Calculated properties

1. cubic Na2S(110) surface, 9.3 Å slab: DFT (PBEsol) calculated smallest direct gap 2.333 eV
2. AgAsO2(001) surface (space group C2), 6.3 Å slab: HSE06@PBE calculated smallest direct gap 3.708 eV
3. NaSrAs (space group P-62m), (10-10) surface, 20.2 Å film: PBE0@PBE calculated smallest direct gap 1.742 eV
4. rock-salt MgSe (space group Fm-3m), (110) surface, 3.9 Å film: DFT (PBE) calculated smallest direct gap 1.755 eV [lab value: bulk MgSe (zincblende, F-43m): band gap 4.0 eV]
5. PbCdS2 (space group Pmn21): GLLB-SC calculated smallest direct gap 2.304 eV
6. monoclinic GaTe (space group C2/m), atomically thin sheet, 1-layer-thick film: DFT-LDA calculated smallest direct gap 1.457 eV [lab value: GaTe (C2/m): band gap 1.67 eV (nanostructure, 4 layers, room-temperature photoluminescence peak)]
7. SnSi2Ge3(11-20) surface (space group P3m1), 6.1 Å slab, dangling bonds saturated with H: DFT-LDA calculated smallest direct gap 1.500 eV
8. Ga4AlPAs4(100) surface (space group I-4m2), 8.0 Å slab: r2SCAN+rVV10 calculated smallest direct gap 1.615 eV